Computed values

formula, symmetry, case, functional, result, observed
hexagonal MgLa₃AlS₇, P6₃, "P atom occupying a S lattice site (P(S)) (site 3 of 3), site fraction 1/14", HSE06 hybrid DFT, calculated max. energy gap near EF 1.381 eV; calculated HOMO-LUMO gap 1.252 eV; total spin magnetic moment of the cell 1 Bohr magnetons; largest atomic spin magnetic moment 0.420 Bohr magnetons, -
MgO8Cl2, P21/c, -, DD-PBE0, calculated max. energy gap near EF 10.81 eV; calculated HOMO-LUMO gap 10.81 eV, -
monoclinic La₂YLuO₆, P2₁/c, "Ti atom occupying a Lu lattice site (Ti(Lu)), site fraction 1/4", HSE06 hybrid DFT, calculated max. energy gap near EF 2.870 eV; calculated HOMO-LUMO gap 2.725 eV; total spin magnetic moment of the cell 1 Bohr magnetons; largest atomic spin magnetic moment 0.753 Bohr magnetons, -
α-CuI₂O₆, -, "S atom occupying an O lattice site (S(O)) (site 3 of 6), site fraction 1/24", HSE06 hybrid DFT, calculated max. energy gap near EF 2.893 eV; calculated HOMO-LUMO gap 2.893 eV; total spin magnetic moment of the cell 4 Bohr magnetons; largest atomic spin magnetic moment 0.772 Bohr magnetons, -
orthorhombic CsNa₂P, Pmmn, -, HSE06 hybrid DFT, calculated max. energy gap near EF 0.924 eV; calculated HOMO-LUMO gap 0.924 eV, -
cubic RbVN₂, Fd-3m, -, r2SCAN+D3(BJ), calculated max. energy gap near EF 0.799 eV; calculated HOMO-LUMO gap 0.799 eV, -
rhombohedral La₄Ti₃O₁₂, R-3, "Mo atom occupying a Ti lattice site (Mo(Ti)) (site 2 of 2), site fraction 1/6", HSE06 hybrid DFT, calculated max. energy gap near EF 2.378 eV; calculated HOMO-LUMO gap 1.086 eV; total spin magnetic moment of the cell 2 Bohr magnetons, "La4Ti3O12 (R-3): optical gap 3.9 eV (at an unstated temperature, from a diffuse-reflectance Tauc plot, on a powder)"
cubic La₂Hf₃O₉, I23, "neutral Hf monovacancy (V(Hf)), 28-atom simulation cell", HSE06 hybrid DFT, calculated max. energy gap near EF 1.843 eV; calculated HOMO-LUMO gap 1.299 eV; total spin magnetic moment of the cell 4 Bohr magnetons; largest atomic spin magnetic moment 0.882 Bohr magnetons, -